NaMnB2O5 (C2/c) by r2SCAN+U -> D_calc 3.16 g/cm^3, decomposition energy ΔE_d (compound minus competing phases) 11 meV per atom
Sr2NiH4 (P213) by DD-r2SCANH with spin-orbit coupling -> calculated VBM–CBM gap 2.34 eV
anhydrous sodium alum (C2/m) by DFT-r2SCAN -> average volume per atom 11.6 Å³ per atom
LaNi5Sn (P63/mmc) by DFT-r2SCAN (remark: the magnetic order is undecided) -> largest atom-resolved magnetic moment 0.51 μB, magnetization 0.00 T, absolute spin polarisation at the Fermi level 0.0 %, FM stabilisation energy against the most favourable competing order -2 meV per magnetic atom
ZrBrCl (P21/m), start: r²SCAN by G0W0@r2SCAN -> lowest direct QP gap from one-shot GW starting from r2SCAN 0.95 eV, G₀W₀/r²SCAN gap difference E_g(direct) − E_g(fundamental) 0.02 eV
Ni7O8 (P4/mmm) by r2SCAN+U -> net spin moment 0.00 μ_B/atom
Li7Rh6IrB4 (Cmmm) by DFT-r2SCAN -> heat of formation -0.43 eV atom⁻¹
NaEuO2 (R-3m) by r2SCAN+rVV10 -> average volume per atom 14.3 Å³ per atom
Rb2CoFeO4 (Pc) by DFT-HSE06 -> bandgap calculated with the HSE06 hybrid functional 2.85 eV
BeBCN3 (Cmc21) by DFT-r2SCAN -> heat of formation -0.81 eV atom⁻¹
ZnMnS2 (Pna21) by r2SCAN+rVV10 -> largest atom-resolved magnetic moment 4.12 μB, magnetization 0.00 T, FM stabilisation energy against the most favourable competing order -111 meV per magnetic atom
ε-zirconium(II) hydride by DFT-r2SCAN -> net spin moment 0.00 μ_B/atom
Cs2CoO3 (C2) by r2SCAN+U (remark: the magnetic order is undecided) -> largest atom-resolved magnetic moment 1.98 μB, magnetization 0.24 T, FM stabilisation energy against the most favourable competing order 0.0 meV per magnetic atom
rubidium tetrabromoaurate(III) (P21/c) by r2SCAN+rVV10 -> average volume per atom 32.6 Å³ per atom [measured: volume = 33.87 Å³/atom (diffraction)]
lithium metaborate (Cc) by DFT-r2SCAN -> average volume per atom 7.2 Å³ per atom [measured: LiBO2 (P21/c): volume = 9.26 Å³/atom (diffraction)]
K2MgPdF6 (Pmma) by DFT-r2SCAN -> average volume per atom 14.1 Å³ per atom
InPaF6 (P-6) by DFT-HSE06 -> calculated VBM–CBM gap 2.23 eV
LS2 (I222) by DFT-r2SCAN -> net spin moment 0.00 μ_B/atom
CaMgZnAs2 (P3m1) by DFT-r2SCAN -> heat of formation -0.97 eV atom⁻¹
K2CoO3 (Cmcm) by r2SCAN+U -> D_calc 2.85 g/cm^3
BaCrCl4 (I41/a) by DFT-PBE -> D_calc 3.09 g/cm^3, E_coh 3.68 eV atom⁻¹
Li2MgS2 (P42/mcm) by DFT-r2SCAN -> D_calc 1.67 g/cm^3, decomposition energy ΔE_d (compound minus competing phases) 119 meV per atom, E_coh 3.61 eV atom⁻¹
FeF3 (Cmcm) by DFT-r2SCAN -> largest atom-resolved magnetic moment 3.99 μB, magnetization 0.00 T, FM stabilisation energy against the most favourable competing order -76 meV per magnetic atom [measured: FeF3 (R-3c): saturation magnetisation = 0.004 T (300 K, weak net moment of antiferromagnet); FeF3 (pyrochlore, Fd-3m): ordered moment = 3.32 μB (for Fe, neutron diffraction)]
CaBiO2Br (Cmcm) by r2SCAN+rVV10 -> D_calc 6.18 g/cm^3
LiCoPdF6 (Pnn2) by DFT-r2SCAN -> average volume per atom 11.2 Å³ per atom
U3As2P (P-3m1) by DFT-r2SCAN -> average volume per atom 24.6 Å³ per atom
hexagonal FeInO3 by DFT-r2SCAN -> net spin moment 0.00 μ_B/atom
K2NiRuH6 (Fm-3m) by r2SCAN+rVV10 -> heat of formation -0.05 eV atom⁻¹
LiFeO2 (I-42d) by PBE+U -> heat of formation -1.93 eV atom⁻¹ [measured: LiFeO2 (cubic, Fm-3m): formation enthalpy = -769 kJ/mol, or -1.993 eV/atom (298 K)]
Cs2CaBr4 (I4/mmm) by r2SCAN+rVV10 -> D_calc 3.68 g/cm^3, decomposition energy ΔE_d (compound minus competing phases) 8 meV per atom, E_coh 3.58 eV atom⁻¹
LiBaInP2 (I-4m2) by HSEsol -> calculated min. direct gap 1.10 eV, D_calc 4.74 g/cm^3, decomposition energy ΔE_d (compound minus competing phases) -34 meV per atom
ThReSi (I41md) by DFT-r2SCAN -> net spin moment 0.00 μ_B/atom